Calculated properties

PET-OMAD-S (machine-learned potential) predicts that cotunnite strontium difluoride has a volume of 14.5 Å³/atom. When SrF2 (Fm-3m) is measured, the volume is 15.54 Å³/atom (diffraction).
SevenNet-l3i5 (machine-learned potential) gives monoclinic La2Fe2Al2C (C2/m) (biaxial ε_∥ = +0.8%, (001) plane) a volume of 18.7 Å³/atom.
r²SCAN gives half-Heusler ZrCoAs (biaxial ε_∥ = +1.2%, (001) plane) a volume of 16.6 Å³/atom.
GGA-PBEsol predicts that orthorhombic V2TaSn (Cmcm) has a volume of 15.9 Å³/atom.
PET-OMat-S+D3(BJ) (machine-learned potential) gives orthorhombic diantimony trisulfide a volume of 23.4 Å³/atom. In the lab, Sb2S3 (Pnma) shows a volume of 24.41 Å³/atom (diffraction).
r2SCAN+rVV10 predicts that Y2LuF3Br6 (C2/m) has a volume of 27.8 Å³/atom.
LDA gives monoclinic ordered Ga0.5Al0.5BP2 (Pm) (biaxial ε_∥ = -2.4%, (100) plane) a volume of 14.8 Å³/atom.
MS-B86bl predicts that rhombohedral Ba2AuSi (R3m) has a volume of 39.6 Å³/atom.
MS-B86bl gives trigonal LaGa2Si2 (P-3m1) a volume of 21.8 Å³/atom.
GGA-PBEsol predicts that tetragonal MoRh2Zn (P4/mmm) has a volume of 13.7 Å³/atom.
MACE-MPA-0 (machine-learned potential) gives monoclinic Na3AlGa2O6 (C2/m) a volume of 10.4 Å³/atom.
HSE06 gives RhRu (Pm-3m) (remark: doubtful) a volume of 15.2 Å³/atom.